With r2SCAN, we obtain for the (1 0 0) surface of Sn2SiGe3 in Imm2 (H-terminated 8.3 Å slab) an ionization potential of 4.5 eV. Calculations on BaMn2Sb2 in I4/mmm with PBEsol (remark: not the ground state) yield a calculated band gap of 0.0 eV. Experiment gives BaMn2Sb2 (I4/mmm) a band gap of 0.41 eV (tetragonal ThCr2Si2-type, four-probe electrical resistivity). Calculations on a neutral W vacancy (next to 6 S) in WMoS3Te in P3m1 (36-atom cell) with PBE+D3(BJ) yield an average displacement of first-nearest-neighbor atoms away from the defect site of 0.026 Å and a displacement d_max of the most displaced host atom of 0.316 Å. Calculations on the (110) surface of HfCoSi in F-43m (6.1 Å film) with PBE yield a surface energy σ of 1.8 J m-2.